Compound  Space group  Method  Volume per atom [Å^3/atom]  expt.
ZrTiTa12  No. 148  EAM (force field)  18.3  -
cubic perovskite CsPbF3  -  PET-MAD-S 1.6+D3(BJ) (machine-learned potential)  22.3  volume = 22.12 Å³/atom (diffraction)
antifluorite Ir2P  -  PBE  14.5  volume = 14.19 Å³/atom (diffraction)
InGaAsSb  No. 160  PET-OMat-S (machine-learned potential)  30.2  -
alpha-Ti  P63/mmc  MEAM (force field)  17.6  volume = 17.66 Å³/atom (diffraction)
AlBP2  No. 26  PET-OMat-S (machine-learned potential)  16.0  -
SnGeSi  Cm  PBEsol  25.4  -
RuC2  No. 59  PBEsol  9.2  -
Cs2Al2As2O7  Imm2  r2SCAN  18.9  -
K3SbO4  No. 13  MACE-MPA-0+D3(BJ) (machine-learned potential)  16.3  -
InAl3AsBi3  No. 8  PBEsol  30.7  -
Bi2Sb2STeSe4  No. 6  PET-OMAD-S+D3(BJ) (machine-learned potential)  26.2  -